Calculated properties

At the DFT-r2SCAN level, a bismuth atom occupying a cobalt lattice site in D019 MoCo3 (No. 194) (substituted fraction x = 1/18) (remark: doubtful) shows a cell parameter a of 5.149 angstrom, a c-axis length of 4.192 angstrom, an average distance from the dopant site to its 12 nearest neighbors of 2.682 angstrom and a relative change in volume per atom of 5.701 %.
At the r2SCAN+SOC level, a gold atom occupying a silver lattice site in Ca2Ag (No. 139) (substituted fraction x = 1/9) shows a near-Fermi-level density of states (DOS, window half-width ≈ 0.4 eV) of 0.782 states/eV per atom.
According to DFT-r2SCAN, a (100)-oriented Rh3Ni surface (No. 139) (3.7-Å-thick slab) (remark: doubtful) has a γ_surf of 2.5 J/m².
At the DFT-PBEsol level, a neutral indium vacancy (site 2 of 3) in In3Ga5N8 (No. 6) (32-atom supercell, referenced to the pure elements) shows a formation enthalpy of 6.1 eV.
At the DFT-HSE06 level, a (010)-oriented Zr2CoGe surface (No. 11) (11.2-Å-thick slab) shows a computed electronic band gap of 0.0 eV.
At the PET-MAD-S 1.6 (machine-learned potential) level, Ra2IBr7 (No. 1) shows a Debye characteristic temperature from elastic data of 116.6 K.
According to DFT-HSE06, a (110)-oriented Ag2TeS surface (No. 36) (12.2-Å-thick slab) (remark: doubtful) has a computed minimum direct band gap of 0.900 eV.
At the PET-MAD-S 1.6 (machine-learned potential) level, Cs2SnZn2Te4 (No. 12) shows a wavenumber of the lowest-lying optical phonon at the Brillouin zone centre (negative if imaginary) of 41.12 cm⁻¹.
At the DFT-HSE06 level, a (100)-oriented SnHg3S4 surface (No. 121) (12.0-Å-thick slab) shows an EA of 4.0 eV.
At the DFT-PBEsol level, a sulfur atom occupying an oxygen lattice site (site 2 of 10) in TaNb3O10 (No. 1) (substituted fraction x = 1/20) (remark: doubtful: it relaxed to a cell whose proportions differ from the given one's by over 8%) shows a ΔE_sub of 3.8 eV.
At the r2SCAN+rVV10 level, LaLu3Al4O12 (No. 229) (remark: doubtful: it includes the strain energy of another functional's geometry) shows a ΔH_mix relative to LaAlO3 (Pm-3m) and LuAlO3 (Pm-3m) of 5.721 meV atom⁻¹.
At the HSEsol level, a neutral silicon vacancy (site 6 of 7) in TaSi7C8 (No. 8) (calculated in a cell of 32 atoms) shows a near-Fermi-level density of states (DOS, window half-width ≈ 0.4 eV) of 0.128 states/eV per atom.
According to PBEsol+SOC, a (10-10)-oriented TaMoFe4 surface (No. 164) (4.0-Å-thick slab) has a work function φ of 4.4 eV.
When Cu2ZnGeS4 (I-4) is measured, the refractive index is 2.65 (at 886 nm, variable-angle spectroscopic ellipsometry). At the DFT-r2SCAN level, wurtzite-stannite Cu2ZnGeS4 (Pmn21) shows a photon energy at which the absorption coefficient reaches 10 μm⁻¹ of 2.282 eV, a reflectance at 589 nm of 26.54 %, a real part of the complex refractive index at 589 nm of 3.079, an imaginary refractive index (589 nm) of 0.357, a real part of the complex refractive index at 193 nm of 2.484 and an imaginary refractive index (193 nm) of 1.646.
According to DFT-PBEsol, a (100)-oriented NiAs-type IrSn surface (10.0-Å-thick slab) has a γ_surf of 1.7 J/m².
According to DFT-r2SCAN, a hafnium atom occupying a ruthenium lattice site in tetragonal SrRuO3 (No. 140) (substituted fraction x = 1/8) has a cell parameter a of 5.554 angstrom, a c-axis length of 7.989 angstrom, an average distance from the dopant site to its 6 nearest neighbors of 2.036 angstrom and a relative change in volume per atom of 1.561 %.
According to rev-vdW-DF2, a boron atom occupying a carbon lattice site (site 2 of 7) in Sn2Si6C7Ge (No. 8) (substituted fraction x = 1/14) (remark: doubtful: it includes the strain energy of another functional's geometry) has a ΔE_sub of -0.2 eV.
According to vdW-DF2, a (001)-oriented Co5Ni2 surface (No. 12) (10.8-Å-thick slab) has a near-Fermi-level density of states (DOS, window half-width ≈ 0.2 eV) of 1.109 states/eV per atom, a degree of spin polarisation around EF of -69.56 % and a highest spin magnetic moment among all atomic sites of 1.905 μB.
According to DFT-r2SCAN, a neutral H vacancy in Ca2NH (R-3m) (28-atom cell) has a mean outward relaxation of the nearest neighbours around the defect of 0.025 angstrom and a greatest distance moved by any host atom of 0.029 angstrom.
According to r2SCAN+D3(BJ), a neutral zinc vacancy (site 3 of 3) in CdZn3STe3 (No. 6) (32-atom supercell, referenced to the pure elements) has a formation enthalpy of 2.9 eV.
According to r2SCAN+rVV10, Fe substituting for Hf in HfO2 (P42/nmc) (25% Fe) has a total spin magnetic moment of the cell of 4 μB and a highest spin magnetic moment among all atomic sites of 3.202 μB.
According to HSE12s, a (11-20)-oriented RbNbCl6 surface (No. 166) (14.4-Å-thick slab) has an EA of 5.2 eV.
At the MACE-MPA-0+D3(BJ) (machine-learned potential) level, a neutral Se vacancy (site 2 of 5) in In7GaTe3Se5 (P3m1) (48-atom cell, from the pure elements) shows a formation enthalpy of 2.5 eV.
At the DFT-HSE06 level, a (110)-oriented Cu2Al5 surface (No. 139) (9.9-Å-thick slab) shows a near-Fermi-level density of states (DOS, window half-width ≈ 0.2 eV) of 0.322 states/eV per atom.